Calculated properties

We ran M06-SX on TiZr2Pb3O9 [P3m1, #156] and found that its theoretical band gap is 4.33 eV.
When HgGePAs [I2_12_12_1, #24] (lattice fixed to that of CdGePAs) is calculated with HSE06, the theoretical band gap is 0.20 eV.
We ran HSE06 on TiCu4Te4 [I-42m, #121] (+1.5% strain along the [110] axis, no transverse cell relaxation) and found that its theoretical band gap is 1.57 eV.
When FeSi-type RuSi [P2_13, #198] (+0.5% uniaxial deformation along [110]) is calculated with SOGGA11, the theoretical band gap is 0.17 eV. Measurements on unstrained RuSi (P213) find a band gap of 0.26 eV (electrical transport).
When InAl2NAs2 [P3m1] (+3% biaxial strain in the (0001) plane) is calculated with PBEsol+D3(BJ), the theoretical band gap is 0.00 eV.
When GaAlCdSe3Te [P1, #1] (biaxially strained by +1.5% in the (100) plane) is calculated with HSE06, the theoretical band gap is 2.47 eV.
We ran optPBE-vdW on Mo2W2Si7Ge [I4mm, #107] (at 4.5 GPa) and found that its theoretical band gap is 0.00 eV.
We ran r2SCAN on Ga2Y4N [I4/mmm, #139] and found that its theoretical band gap is 0.00 eV.